{"formula": "Sn₄Se₃S₃", "sg": "P2/m, No. 10", "xc": "HSE06", "remark": "doubtful: it includes the strain energy of another functional's geometry", "energy of formation [eV/atom]": -0.30}
{"formula": "B₄N₃P", "sg": "Cm, No. 8", "xc": "PBEsol on HSE06 bands+SOC", "electron mobility at 300 K (mean over directions) [cm²/(V s)]": 540.8, "electron mobility at 300 K (in the strained plane, on average) [cm²/(V s)]": 659.2, "electron mobility at 300 K (normal to the strained plane) [cm²/(V s)]": 303.9, "hole mobility at 300 K (mean over directions) [cm²/(V s)]": 388.0, "hole mobility at 300 K (in the strained plane, on average) [cm²/(V s)]": 461.7, "hole mobility at 300 K (normal to the strained plane) [cm²/(V s)]": 240.7}
{"formula": "BaIn₄Bi₂", "sg": "C2/m, No. 12", "xc": "r²SCAN", "lowest optical phonon at the zone centre (negative if imaginary) [cm⁻¹]": 27.81}
{"formula": "Mg₂Hg₃STe₄", "sg": "R3m, No. 160", "xc": "r²SCAN", "lowest optical phonon at the zone centre (negative if imaginary) [cm⁻¹]": 14.82}
{"formula": "SrPdZnAl₂", "sg": "I4mm, No. 107", "xc": "r²SCAN", "density of states within about 0.2 eV of the Fermi level [states/eV per atom]": 0.489}
{"formula": "HfPdZn₄", "sg": "P6/mmm, No. 191", "xc": "N12-SX", "density of states within about 0.2 eV of the Fermi level [states/eV per atom]": 0.203}
{"formula": "AgAlS₂", "sg": "R-3m, No. 166", "xc": "WC", "calculated smallest direct gap [eV]": 2.160, "measured": "AgAlS2 (chalcopyrite, I-42d): band gap 3.13 eV"}
{"formula": "Zn₄SeTe₃", "sg": "Pmm2, No. 25", "xc": "Stillinger-Weber (force field)", "shear modulus (Hill average) [GPa]": 25.73, "Young's modulus (Hill average) [GPa]": 68.04, "Poisson's ratio (Hill average)": 0.322, "longitudinal speed of sound in a polycrystal [km/s]": 4.193, "transverse speed of sound in a polycrystal [km/s]": 2.148, "elastic Debye temperature [K]": 239.0}
{"formula": "BaSb₂O₆", "sg": "P4/mmm, No. 123", "xc": "PBEsol", "volume [Å³/atom]": 14.2, "measured": "BaSb2O6 (P-31m): volume 15.59 Å³/atom (294 K, diffraction)"}
{"formula": "Sc₄Au₃Al", "sg": "R-3m, No. 166", "case": "under an applied pressure of 3 GPa", "xc": "r²SCAN+D3(BJ)-ATM", "calculated band gap [eV]": 0.00}
{"formula": "VMo", "sg": "Pm-3m, No. 221", "xc": "PBEsol+DMFT", "largest lasting moment of a d shell in the paramagnet [μB]": 0.114, "largest instantaneous moment of a d shell [μB]": 1.807, "mass enhancement of the quasiparticles": 1.155}
{"formula": "Cd₅Be₃Se₄Te₄", "sg": "R3m, No. 160", "xc": "MACE-MPA-0 (machine-learned potential)", "remark": "without LO-TO splitting", "top optical phonon [cm-1]": 515}
{"formula": "CsNaAg₂Te₂", "sg": "P-3m1, No. 164", "xc": "SevenNet-0+D3(BJ) (machine-learned potential)", "remark": "without LO-TO splitting", "top optical phonon [cm-1]": 144}
{"formula": "Cd₅S₃SeTe", "sg": "Imm2, No. 44", "xc": "LDA", "calculated smallest direct gap [eV]": 0.400}
{"formula": "Be2SnGeP4", "sg": "I-4", "xc": "PBEsol", "remark": "without LO-TO splitting", "top optical phonon [cm-1]": 616}
{"formula": "LaCu₂Ga", "sg": "R-3m, No. 166", "xc": "HSE06", "bulk modulus [GPa]": 73}
{"formula": "HfZrAg", "sg": "I4mm, No. 107", "xc": "LDA", "density of states within about 0.2 eV of the Fermi level [states/eV per atom]": 0.544, "mean Fermi velocity [10⁵ m/s]": 4.468}
{"formula": "Ge₃O₄", "sg": "P2₁/c, No. 14", "case": "[001] axis strained by +1.5%, remaining dimensions unchanged", "xc": "DD-RSH-CAM", "calculated smallest direct gap [eV]": 3.940}
{"formula": "BaMgAuAg", "sg": "R3m, No. 160", "xc": "PBEsol", "elastic constant C13 [GPa]": 22.65, "elastic constant C33 [GPa]": 56.64, "elastic constant C44 [GPa]": 15.62, "Drude plasma energy (mean over directions) [eV]": 4.767, "Drude plasma energy (in the basal plane) [eV]": 5.294, "Drude plasma energy (along c) [eV]": 3.480}
{"formula": "Al₅As₂Sb₃", "sg": "I-4m2, No. 119", "case": "+1% (001) biaxial strain", "xc": "r²SCAN", "lowest optical phonon at the zone centre (negative if imaginary) [cm⁻¹]": 58.22, "mean lattice thermal conductivity at 300 K [W/(m K)]": 38.54, "lattice thermal conductivity across the c axis at 300 K [W/(m K)]": 45.22, "mean lattice thermal conductivity at 300 K with a single isotope of each element [W/(m K)]": 39.67}
{"formula": "Sr2ThCu2S5", "sg": "C2/m", "xc": "r²SCAN+D4", "energy of formation [eV/atom]": -1.83}
{"formula": "HgSe", "sg": "P42/mnm", "xc": "PBEsol", "energy of formation [eV/atom]": -0.16, "measured": "HgSe (sphalerite, F-43m): formation enthalpy -58.6 kJ/mol"}
{"formula": "ScZr₂Ge₆", "sg": "P6/mmm, No. 191", "xc": "PBEsol", "density of states within about 0.2 eV of the Fermi level [states/eV per atom]": 0.546}
{"formula": "MgHg₂Zn₅Te₈", "sg": "P3m1, No. 156", "xc": "PBEsol", "lowest optical phonon at the zone centre (negative if imaginary) [cm⁻¹]": 15.27, "mean lattice thermal conductivity at 300 K [W/(m K)]": 2.274, "lattice thermal conductivity across the c axis at 300 K [W/(m K)]": 2.745, "lattice thermal conductivity along the c axis at 300 K [W/(m K)]": 1.332, "mean lattice thermal conductivity at 300 K with a single isotope of each element [W/(m K)]": 2.316}
{"formula": "NaLiBe₂As₂", "sg": "P-3m1, No. 164", "xc": "PBEsol", "remark": "without LO-TO splitting", "top optical phonon [cm-1]": 598}
{"formula": "β-HfMo₂O₈", "case": "+2% (001) biaxial strain", "xc": "DD-r²SCANH+SOC", "calculated band gap [eV]": 5.29}
{"formula": "SrAg₂Zn₂", "sg": "I4/mmm, No. 139", "xc": "SevenNet-l3i5 (machine-learned potential)", "remark": "doubtful: it relaxed to a cell whose proportions differ from the given one's by over 8%", "elastic constant C44 [GPa]": 19.19, "Poisson's ratio (Hill average)": 0.391, "longitudinal speed of sound in a polycrystal [km/s]": 3.308, "transverse speed of sound in a polycrystal [km/s]": 1.397, "elastic Debye temperature [K]": 167.5}
{"formula": "SrPtAs₂O₈", "sg": "C2/m, No. 12", "xc": "HSE06", "calculated band gap [eV]": 3.35}
{"formula": "Hf3TiIn", "sg": "Imm2", "case": "+3% uniaxial strain along [100]", "xc": "HSE06", "calculated band gap [eV]": 0.00}
{"formula": "LaZnPO", "sg": "P4/nmm, No. 129", "xc": "r²SCAN", "calculated smallest direct gap [eV]": 0.925, "measured": "band gap 1.5 eV (approximate)"}
{"formula": "CrP", "sg": "Cmcm", "xc": "r²SCAN", "lowest optical phonon at the zone centre (negative if imaginary) [cm⁻¹]": 121.9}
{"formula": "Nb₅Pd", "sg": "Cmmm, No. 65", "xc": "LDA", "volume [Å³/atom]": 16.6}